First-principles data

1. hexagonal Mo2 Nb1 Ru3 (P-6m2, No. 187): RPA@r2SCAN enthalpy of formation 0.08 eV atom⁻¹
2. rhombohedral Cd1 F6 Sn1 (R-3, No. 148): DFT-r2SCAN atomic volume 14.8 A^3/atom; vs expt.: volume = 15.06 Å³/atom (diffraction)
3. tetragonal Bi2 Mn3 O2 Sr2 (I4/mmm, No. 139), FM state: DFT-PBEsol atomic volume 18.5 A^3/atom
4. rhombohedral ordered Cd<sub>0.75</sub>Hg<sub>0.25</sub>S<sub>0.5</sub>Se<sub>0.5</sub> (R3m, No. 160), (11-20) in-plane biaxial strain of +1.6%, no out-of-plane cell relaxation: DFT-HSE06 avg. NN distance r<sub>NN</sub> 2.618 angstrom, minimum first-shell distance around Cd 2.582 angstrom, maximum distance from Cd to its first-shell neighbors 2.698 angstrom
5. tetragonal Ni3 P2 (P-4m2, No. 115), uniaxial [100] strain of +1%: SevenNet-l3i5 (machine-learned potential) ΔE vs. the undeformed cell 0.294 meV/atom, σ (uniaxial, tension positive) 0.782 GPa
6. tetragonal Ag1 Fe2 Ga3 (P4/mmm, No. 123): DFT-HSE06 (remark: doubtful: it relaxed to a cell whose proportions differ from the given one's by over 8%) theoretical band gap 0.00 eV
7. tetragonal Au1 Cu1 Pd6 (P4/mmm, No. 123), uniaxial [001] strain of +2.4%, laterally clamped: r2SCAN+SOC density of states within about 0.2 eV of the Fermi energy 1.042 states/eV per atom
8. monoclinic Cl3 Cs1 I1 In2 Tl1 (Cm, No. 8): TASK theoretical band gap 3.16 eV
9. monoclinic ordered InCuHfSe<sub>2.5</sub>S<sub>0.5</sub> (Pm, No. 6), uniaxial [100] strain of +1.5%: DFT-PBEsol atomic volume 22.9 A^3/atom
10. SnMoTe4 (Cm): DFT-r2SCAN density of states within about 0.2 eV of the Fermi energy 0.523 states/eV per atom
11. rhombohedral Cr1 F6 Zn1 (R-3, No. 148): DFT-r2SCAN magnetization M 0.25 Bohr magnetons per atom
12. rhombohedral Au2 Cu1 Sn3 (R-3c, No. 167): rMS-RPBEl density of states within about 0.4 eV of the Fermi energy 0.347 states/eV per atom
13. SrClI (C2/m), on the lattice of CaClI: DFT (LDA) harmonic average of the effective mass of holes over crystal directions 0.943 mₑ
14. trigonal Al3 Co2 (P-3m1, No. 164): DFT-HSE06 (remark: doubtful: it includes the strain energy of another functional's geometry) enthalpy of formation -0.24 eV atom⁻¹
15. CuIn3P2Te2 (P-4m2): DFT (LDA) (remark: without LO-TO splitting) maximum zone-center phonon frequency (no LO-TO splitting) 313 cm⁻¹
16. trigonal C1 Ge3 Pb4 (P3m1, No. 156): DFT-PBEsol (remark: without LO-TO splitting) maximum zone-center phonon frequency (no LO-TO splitting) 469 cm⁻¹
17. monoclinic N2 O8 Sn1 Sr1 (C2/m, No. 12): DFT-PBEsol theoretical band gap 2.64 eV
18. RhRu7 (Fm-3m): GFN1-xTB (tight binding) atomic volume 14.1 A^3/atom
19. Ge3Si (P21/m), -2% biaxial strain in the (001) plane: DFT-PBEsol lowest q = 0 optical phonon frequency ν<sub>opt</sub> (minus sign if imaginary) 41.50 cm⁻¹
20. trigonal As2 Ba1 O8 Ti1 (P-3, No. 147), (0001)-plane biaxial strain: +1.5%: DFT-HSE06 theoretical band gap 4.58 eV
21. tetragonal ordered HfGe<sub>0.5</sub>Si<sub>0.5</sub>O<sub>4</sub> (I-4, No. 82): SevenNet-0 (machine-learned potential) single-crystal elastic constant C44 75.38 GPa, Poisson's ratio (Hill) 0.323, longitudinal sound speed in the polycrystalline material 6.612 km/s, transverse sound velocity v<sub>t</sub> of the polycrystalline aggregate 3.385 km/s, elastic-constant Debye temperature T<sub>D</sub> 520.7 K
22. chalcopyrite copper thiogallate: DFT-r2SCAN elastic-constant Debye temperature T<sub>D</sub> 370.5 K; vs expt.: Debye temperature = 356 K (limit T to 0 K)
23. triclinic Cl5 Ga1 H2 (P1, No. 1): GAM (remark: doubtful) harmonic average of the effective mass of holes over crystal directions 5.492 mₑ
24. cubic Mo1 Pt3 (Pm-3m, No. 221), (001)-plane biaxial strain: -1.5%: DFT-HSE06 (remark: doubtful) atomic volume 15.1 A^3/atom